DFT-r2SCAN gives a 2D sheet of monoclinic MoTe2 (1 layer) a WF of 4.54 eV. In experiments on MoTe2 (1T' (monoclinic), P21/m), the work function is 4.5 eV (film, UPS).

DFT-PBE gives the (11-20) surface of NaCrSSe (R3m) (5.5 Å film) a WF of 4.06 eV.

DFT-PBE predicts that Sc2Al(11-20) (P63/mmc, hexagonal) (9.8 Å film) has a WF of 3.70 eV.

DFT-PBE gives Ag2NiSn(100) (P4/nmm, tetragonal) (4.2 Å film) a WF of 4.25 eV.

DFT-PBE predicts that CoNiSi2(100) (P21, monoclinic) (8.9 Å film) has a WF of 4.93 eV.

DFT-PBEsol gives the (111) surface of L12 Fe3Pd (Pm-3m) (8.6 Å film) a WF of 4.77 eV.

DFT (LDA) gives a sheet of 1T-TiSe2 (P-3m1) (2 layers) a WF of 5.49 eV.

DFT-PBEsol gives FeB-type YNi(010) (Pnma, orthorhombic) (10.3 Å film) a WF of 3.38 eV.